Calculated properties

Se₄TiZr, two-dimensional crystal, +0.5% equibiaxial in-plane strain
functional: GFN1-xTB (tight binding)
density of states within about 0.2 eV of the Fermi level: 0.579 states/eV per atom
energy relative to the unstrained cell: 0.322 meV/atom
mean in-plane stress, positive in tension: 0.210 N/m

BrCsIK (P4mm)
functional: LAK
remark: doubtful: it includes the strain energy of another functional's geometry
formation energy: -1.96 eV per atom

cubic perovskite strontium titanium trioxide, (111) in-plane biaxial strain of -4.5%
functional: DFT (r2SCAN)
lattice constant a: 3.833 Å
density: 5.433 g/cm³
mean distance to the nearest neighbour: 2.061 Å
shortest distance from Sr to its first shell of neighbours: 2.638 Å
longest distance from Sr to its first shell of neighbours: 2.780 Å
strain normal to the (111) plane: 3.113 %
experimental value: unstrained SrTiO3 (cubic perovskite, Pm-3m): a = 3.905 Å (bulk), density 5.18 g/cm³ (298 K)

4H-zinc monosulfide (P6₃mc), +1.5% biaxial strain in (0001), no Poisson relaxation
functional: DFT-PBEsol
mean distance to the nearest neighbour: 2.339 Å
shortest distance from Zn to its first shell of neighbours: 2.336 Å
longest distance from Zn to its first shell of neighbours: 2.347 Å

AuInSn (Amm2), [001] axis strained uniaxially by -1%
functional: DFT (LDA)
density of states within about 0.4 eV of the Fermi level: 0.389 states/eV per atom

SeTaTe₃W (Pm)
functional: PBE+D3(BJ)
density: 9.612 g/cm³
mean distance to the nearest neighbour: 2.707 Å
lattice constant a: 6.305 Å
lattice constant b: 3.446 Å
lattice constant c: 13.15 Å
β of the conventional cell: 90.08 °

AlB3N4 (Pmm2), at 1.5 GPa
functional: PBE+D3(BJ)
remark: doubtful
hole mass (harmonic mean over directions): 1.120 m_e

zinc-blende GaBi (F-43m)
functional: DFT-PBEsol
lattice constant a: 6.327 Å
density: 7.311 g/cm³
mean distance to the nearest neighbour: 2.739 Å
shortest distance from Bi to its first shell of neighbours: 2.739 Å
longest distance from Bi to its first shell of neighbours: 2.739 Å

ScZnGe (P-62m)
functional: DFT (LDA)
density: 6.160 g/cm³
mean distance to the nearest neighbour: 2.583 Å
lattice constant a: 6.658 Å
lattice constant c: 3.854 Å
mean distance from the Zn site to its 12 nearest neighbours: 2.846 Å

NbO₅V (Cm), (001) in-plane biaxial strain of +3%
functional: DFT-PBEsol
lattice constant a: 12.65 Å
lattice constant b: 3.810 Å
lattice constant c: 3.871 Å
density: 3.986 g/cm³
mean distance to the nearest neighbour: 1.787 Å
strain normal to the (001) plane: -3.225 %

AlAs₂I₂V (Cm), [010] axis strained uniaxially by -4.5%
functional: PBE+D3(BJ)
lattice constant a: 14.88 Å
lattice constant b: 3.526 Å
lattice constant c: 6.035 Å
density: 5.359 g/cm³
mean distance to the nearest neighbour: 2.561 Å
shortest distance from As to its first shell of neighbours: 2.437 Å

half-Heusler TaFeSb (F-43m)
functional: hybrid DFT (HSE06)
remark: doubtful: the differences between the cells may be largely numerical noise or rounding
theoretical smallest direct gap: 2.445 eV

RuCu (P-6m2)
functional: DFT (r2SCAN)
formation energy: 0.34 eV per atom

hexagonal tungstia (P6/mmm)
functional: DFT-PBEsol
lattice constant a: 7.389 Å
lattice constant c: 3.800 Å
density: 6.428 g/cm³
mean distance to the nearest neighbour: 1.901 Å
experimental value: a = 7.298, c = 3.899 Å (powder, diffraction); WO3 (monoclinic, P21/c): density 7.2 g/cm³

InS₆Sb₃, two-dimensional crystal
functional: DFT (r2SCAN)
remark: doubtful
ionization energy: 5.69 eV

O₃Se₃TeW (Cmm2)
functional: DFT (LDA)
formation energy: -0.62 eV per atom

GeO₄Si (Cmmm)
functional: DFT-PBEsol
theoretical band gap: 3.04 eV

Ba3SrNb2O9 (P-3m1), +3% biaxial strain in the (0001) plane
functional: DFT (LDA)
volume: 15.3 Å³ per atom
experimental value: unstrained Ba3SrNb2O9 (P63/mmc): volume 16.33 Å³/atom (diffraction)

AsIn₂P (P3m1), [0001] axis strained uniaxially by -0.5%
functional: PET-OMat-S (machine-learned potential)
remark: without LO-TO splitting
highest zone-center phonon: 288 cm⁻¹

AlGaO₃ (R3c), (0001) in-plane biaxial strain of -3%
functional: HSE06@PBE
theoretical band gap: 5.77 eV
experimental value: AlGaO3 (alloy, R-3c): band gap 6.45 eV (film, XPS energy-loss onset)

diiron trioxide (Fe₂O₃) (R-3c), (10-10) in-plane biaxial strain of +1.5%
functional: DFT-PBEsol
volume: 8.5 Å³ per atom
experimental value: unstrained Fe2O3 (C2/c): volume 10.07 Å³/atom (293 K, diffraction)

NdPd2Si2 (I4/mmm), +0.8% biaxial strain in the (001) plane
functional: WC
magnetic moment: 0.67 μB per atom

NiPdSn₂ (Pmc2₁), [010] axis strained uniaxially by -1.5%
functional: PET-OMat-S (machine-learned potential)
energy relative to the unstrained cell: 0.582 meV/atom
uniaxial stress, positive in tension: -0.669 GPa

Al₄BGaN₆ (P3m1)
functional: DFT-PBEsol
hole mass (harmonic mean over directions): 0.836 m_e

S₁₀Ta₃V (Pm)
functional: DFT (LDA)
mean distance from the S site to its first shell of neighbours: 2.341 Å

In3GaTe4, sheet, -3% biaxial strain in its plane
functional: hybrid DFT (HSE06)
remark: doubtful
electron affinity: 3.64 eV

Ga₆N₅P (Cm)
functional: DFT-PBE
remark: doubtful: it includes the strain energy of another functional's geometry
formation energy: -0.34 eV per atom

Ge₂HfO₈Ti (C2/m), (010) in-plane biaxial strain of +1%
functional: PET-OMat-S (machine-learned potential)
energy relative to the unstrained cell: 2.227 meV/atom
mean in-plane stress, positive in tension: 3.245 GPa

AgAuS (Cmcm)
functional: DFT-PBEsol
longest distance from Ag to its first shell of neighbours: 2.419 Å

TiTaNbC3 (I4mm)
functional: DFT (r2SCAN)
density of states within about 0.2 eV of the Fermi level: 0.321 states/eV per atom

Al₃Ni₃TaTi (R3m)
functional: r2SCAN+rVV10
density of states within about 0.2 eV of the Fermi level: 0.280 states/eV per atom

indium(II) sulfide (InS) (Fm-3m)
functional: MACE-MPA-0 (machine-learned potential)
volume: 22.6 Å³ per atom
experimental value: InS (Pnnm): volume 23.29 Å³/atom (diffraction)